MgCl2 [P42/mnm] by LDA (VWN) -> calculated E_gap 4.4 eV; vs observed: MgCl2 (R-3m): band gap = 7.5 eV (estimated from Cl K X-ray emission and absorption spectra)
WSTe [R3m], +1% biaxial strain in the (0001) plane, other dimensions held by PBE+D3(BJ) -> calculated E_gap 0.5 eV
PdNi₂ [I4/mmm, #139], without spin polarization by PBEsol -> calculated E_gap 0.0 eV
Ge₅SnN₈ [Pm, #6], -0.5% isotropic strain within the (100) plane by PBE -> calculated E_gap 1.3 eV
SiSn [P6̄m2, #187] by r2SCAN -> calculated E_gap 0.4 eV
germanium-IV, under 4 GPa pressure by PBEsol -> calculated E_gap 0.0 eV
Ru₂IrNi [P2/m, #10], under 5 GPa pressure by LDA -> calculated E_gap 0.0 eV
Bi2S3, sheet, on the lattice of Bi2Se3 by HSEsol -> calculated E_gap 1.4 eV
HfNF [F4̄3m, #216] by PBEsol -> calculated E_gap 3.9 eV
gallium selenide [Fm3̄m, #225] by PBE+D4 -> calculated E_gap 0.0 eV; vs observed: GaSe (ε): band gap = 2.0 eV (298 K, direct)
Mo₂PtCo [P3m1, #156] by LDA -> calculated E_gap 0.0 eV
WMoSSe₃ [P3m1, #156], uniaxial [112̄0] strain of +2%, laterally clamped by B3LYP -> calculated E_gap 1.5 eV